At the PBE+D3(BJ) level, MoW2NbS8 (P3m1) shows a cell length a of 3.187 Å, a lattice constant c of 24.04 Å, a crystal density of 6.386 g/cm³, a mean distance to the closest neighbouring atom of 2.419 Å, a minimum distance from Mo to its nearest neighbors of 2.407 Å and a maximum first-shell bond length around molybdenum of 2.408 Å.
At the r2SCAN level, Al6Cu5Ir (Pmmm) (remark: doubtful: the k-mesh, or the interpolation on it, may be too coarse) shows a cell length a of 2.962 Å, a cell length b of 6.028 Å and a lattice constant c of 8.733 Å.
According to PBE+D3(BJ), HfTeSe (P-3m1) has a cell length a of 3.779 Å, a lattice constant c of 25.50 Å, a crystal density of 8.110 g/cm³, a mean distance to the closest neighbouring atom of 2.768 Å, a minimum distance from Se to its nearest neighbors of 2.678 Å and a maximum first-shell bond length around selenium of 2.684 Å.
According to rev-vdW-DF2, Ge2SbScTe5 (P3m1) (-1% uniaxial deformation along [1-100]) has a cell length a of 4.185 Å, a lattice constant c of 17.11 Å, a crystal density of 6.040 g/cm³, a mean distance to the closest neighbouring atom of 2.919 Å, a minimum distance from Ge to its nearest neighbors of 2.892 Å and a maximum first-shell bond length around germanium of 3.095 Å.
At the PBE+D3(BJ) level, CrO3 (Ama2) shows a cell length a of 5.749 Å, a cell length b of 8.479 Å, a lattice constant c of 4.782 Å, a crystal density of 2.850 g/cm³, a mean distance to the closest neighbouring atom of 1.626 Å and a minimum distance from Cr to its nearest neighbors of 1.581 Å. As measured, CrO3 (Ama2) has a = 5.74 Å (oC16, on the paper's own axes) and a density of 2.8 g/cm³.
At the r2SCAN level, Ta2NbTi2C5 (R3m) shows a cell length a of 3.129 Å, a lattice constant c of 38.23 Å, a crystal density of 9.381 g/cm³, a mean distance to the closest neighbouring atom of 2.203 Å, a minimum distance from Ta to its nearest neighbors of 2.208 Å and a maximum first-shell bond length around tantalum of 2.231 Å.
At the r2SCAN level, Al4PtCuCo2 (P1) (+1.6% uniaxial deformation along [001]) shows a cell length a of 4.645 Å, a cell length b of 4.660 Å, a lattice constant c of 4.764 Å, a crystal density of 7.800 g/cm³, a mean distance to the closest neighbouring atom of 2.412 Å and a minimum distance from Pt to its nearest neighbors of 2.477 Å.
At the PBEsol level, ZnMgO2 (Cm) ((010) biaxial strain, ε = -1%) shows a cell length a of 11.65 Å, a cell length b of 3.305 Å, a lattice constant c of 7.545 Å, a crystal density of 4.299 g/cm³, a mean distance to the closest neighbouring atom of 1.964 Å and a minimum distance from Zn to its nearest neighbors of 1.963 Å.
According to PBEsol, Al2GaInSe6 (R3) (+2% uniaxial deformation along [11-20]) has a cell length a of 6.536 Å, a lattice constant c of 17.53 Å, a crystal density of 5.398 g/cm³, a mean distance to the closest neighbouring atom of 2.547 Å, a minimum distance from Se to its nearest neighbors of 2.524 Å and a maximum first-shell bond length around selenium of 2.851 Å.
At the PBEsol level, InScB2O6 (R-3) (+1.2% uniaxial deformation along [1-100]) shows a cell length a of 4.852 Å, a lattice constant c of 15.24 Å, a crystal density of 4.484 g/cm³, a mean distance to the closest neighbouring atom of 1.536 Å, a minimum distance from In to its nearest neighbors of 2.176 Å and a maximum first-shell bond length around indium of 2.190 Å.
At the PBEsol level, ilmenite-type ZnGeO3 (R-3) (at 4.5 GPa) shows a cell length a of 4.961 Å, a lattice constant c of 13.68 Å, a crystal density of 6.359 g/cm³ and a mean distance to the closest neighbouring atom of 1.897 Å. In experiments on ZnGeO3 (ilmenite type, high-pressure phase, R-3), a = 4.957, c = 13.86 Å.
At the PBE+D3(BJ) level, 1T-PtSe2 shows a cell length a of 3.772 Å, a lattice constant c of 4.819 Å, a crystal density of 9.872 g/cm³, a mean distance to the closest neighbouring atom of 2.526 Å, a minimum distance from Pt to its nearest neighbors of 2.526 Å and a maximum first-shell bond length around platinum of 2.526 Å. Measurements on it find a = 3.724, c = 5.062 Å (trigonal, C6) and a density of 9.53 g/cm³.
According to r2SCAN, InV2C (P63/mmc) ((0001) biaxial strain, ε = -1.5%) has a cell length a of 2.964 Å, a lattice constant c of 13.67 Å, a crystal density of 7.303 g/cm³, a mean distance to the closest neighbouring atom of 2.240 Å, a minimum distance from In to its nearest neighbors of 2.904 Å and a maximum first-shell bond length around indium of 2.964 Å.
According to PBEsol, Ni9PtFe2 (Cmmm) (+1.6% uniaxial deformation along [100]) has a cell length a of 5.084 Å, a cell length b of 15.01 Å, a lattice constant c of 3.472 Å, a crystal density of 10.47 g/cm³, a mean distance to the closest neighbouring atom of 2.452 Å and a minimum distance from Pt to its nearest neighbors of 2.540 Å.
According to r2SCAN, MoReO6 (Imma) (4.5 GPa) has a cell length a of 7.473 Å, a cell length b of 7.464 Å, a lattice constant c of 7.632 Å, a crystal density of 5.900 g/cm³ and a mean distance to the closest neighbouring atom of 1.819 Å.
At the PBEsol level, VTaO5 (I4mm) shows a cell length a of 5.091 Å, a lattice constant c of 9.154 Å, a crystal density of 4.365 g/cm³, a mean distance to the closest neighbouring atom of 1.797 Å, a minimum distance from V to its nearest neighbors of 1.753 Å and a maximum first-shell bond length around vanadium of 1.799 Å.
According to PBE, rhombohedral NbNaO3 (R3c) (+0.75% uniaxial deformation along [0001]) has a cell length a of 5.531 Å, a lattice constant c of 14.00 Å, a crystal density of 4.402 g/cm³, a mean distance to the closest neighbouring atom of 2.000 Å, a minimum distance from O to its nearest neighbors of 1.889 Å and a maximum first-shell bond length around oxygen of 1.889 Å. In the lab, unstrained NbNaO3 (R3c) shows a = 5.486, c = 13.73 Å (84 K, diffraction). In the lab, unstrained NbNaO3 (orthorhombic, Pbcm) shows a density of 4.55 g/cm³.
According to r2SCAN, VTiZrSi3 (Amm2) has a cell length a of 3.645 Å, a cell length b of 3.733 Å, a lattice constant c of 13.68 Å, a crystal density of 4.894 g/cm³, a mean distance to the closest neighbouring atom of 2.620 Å and a minimum distance from Zr to its nearest neighbors of 2.767 Å.
At the LDA level, SnSiGe2 (Cm) (+2% uniaxial strain along [100]) shows a cell length a of 21.57 Å, a cell length b of 4.075 Å, a lattice constant c of 7.056 Å, a crystal density of 4.993 g/cm³, a mean distance to the closest neighbouring atom of 2.454 Å and a minimum distance from Sn to its nearest neighbors of 2.570 Å.
At the PBEsol level, ZrHf3N2 (Amm2) shows a cell length a of 3.235 Å, a cell length b of 7.473 Å, a lattice constant c of 7.544 Å, a crystal density of 11.92 g/cm³ and a mean distance to the closest neighbouring atom of 2.217 Å.
According to PBEsol, Al3Zr4C6 (P63/mmc) has a cell length a of 3.332 Å, a lattice constant c of 32.82 Å, a crystal density of 5.449 g/cm³, a mean distance to the closest neighbouring atom of 2.162 Å, a minimum distance from Al to its nearest neighbors of 1.924 Å and a maximum first-shell bond length around aluminum of 2.046 Å.
At the PBEsol level, Ta2NS (Amm2) (+2.4% uniaxial deformation along [010]) shows a cell length a of 5.926 Å, a cell length b of 9.379 Å, a lattice constant c of 6.010 Å, a crystal density of 12.17 g/cm³, a mean distance to the closest neighbouring atom of 2.161 Å and a minimum distance from N to its nearest neighbors of 1.973 Å.
According to r²SCAN+D3(BJ), TiZrHf2S2Se6 (Cm) ((100) biaxial strain, ε = -1.5%) has a cell length a of 25.32 Å, a cell length b of 3.622 Å, a lattice constant c of 6.268 Å, a crystal density of 6.164 g/cm³, a mean distance to the closest neighbouring atom of 2.571 Å and a minimum distance from Hf to its nearest neighbors of 2.522 Å.
At the PBEsol level, Ga2InN3 (P3m1) (-1.2% uniaxial deformation along [1-100]) shows a cell length a of 3.265 Å, a lattice constant c of 8.145 Å, a crystal density of 6.491 g/cm³, a mean distance to the closest neighbouring atom of 1.965 Å, a minimum distance from N to its nearest neighbors of 1.915 Å and a maximum first-shell bond length around nitrogen of 2.164 Å.
According to PBE, PtCo3Fe4 (Cmmm) (-2% uniaxial deformation along [010]) has a cell length a of 5.934 Å, a cell length b of 11.38 Å, a lattice constant c of 2.877 Å, a crystal density of 10.18 g/cm³, a mean distance to the closest neighbouring atom of 2.471 Å and a minimum distance from Co to its nearest neighbors of 2.443 Å.
At the PBE level, LiScAs2O7 (C2) shows a cell length a of 6.890 Å, a cell length b of 8.676 Å, a lattice constant c of 4.925 Å, a crystal density of 3.650 g/cm³, a mean distance to the closest neighbouring atom of 1.775 Å and an interaxial angle β in the conventional cell of 104.2 deg. In the lab, it shows a = 6.79, b = 8.532, c = 4.845 Å (single crystal, 293 K, single-crystal X-ray diffraction, on the paper's own axes).
At the PBE level, Cr2HfZrN4 (Cmmm) (-4.5% biaxial strain in the (001) plane) shows a cell length a of 5.986 Å, a cell length b of 8.381 Å, a lattice constant c of 3.216 Å, a crystal density of 8.845 g/cm³, a mean distance to the closest neighbouring atom of 2.093 Å and a minimum distance from Zr to its nearest neighbors of 2.106 Å.
At the PBEsol level, MgPd (P4/mmm) shows a cell length a of 3.034 Å, a lattice constant c of 3.367 Å, a crystal density of 7.006 g/cm³ and a mean distance to the closest neighbouring atom of 2.727 Å. As measured, it has a = 3.03 Å (CuAu I type (L1_0), primitive tetragonal cell).
According to PBEsol, Al2In2BAs5 (Cm) ((001) biaxial strain, ε = -2%) has a cell length a of 20.43 Å, a cell length b of 3.886 Å, a lattice constant c of 5.790 Å, a crystal density of 5.017 g/cm³, a mean distance to the closest neighbouring atom of 2.330 Å and a minimum distance from As to its nearest neighbors of 2.071 Å.
According to PBEsol, Li3Na2F5 (I4/mmm) has a cell length a of 3.104 Å, a lattice constant c of 21.02 Å, a crystal density of 2.652 g/cm³, a mean distance to the closest neighbouring atom of 1.999 Å, a minimum distance from Na to its nearest neighbors of 2.196 Å and a maximum first-shell bond length around sodium of 2.393 Å.
At the PBE level, Sc2YN3 (P-3m1) (6 GPa) shows a cell length a of 3.253 Å, a lattice constant c of 15.93 Å, a crystal density of 5.024 g/cm³, a mean distance to the closest neighbouring atom of 2.284 Å, a minimum distance from Y to its nearest neighbors of 2.366 Å and a maximum first-shell bond length around yttrium of 2.366 Å.
At the PBEsol level, Co2Rh (P-3m1) shows a cell length a of 2.569 Å, a lattice constant c of 12.22 Å, a crystal density of 10.50 g/cm³, a mean distance to the closest neighbouring atom of 2.464 Å, a minimum distance from Co to its nearest neighbors of 2.417 Å and a maximum first-shell bond length around cobalt of 2.569 Å.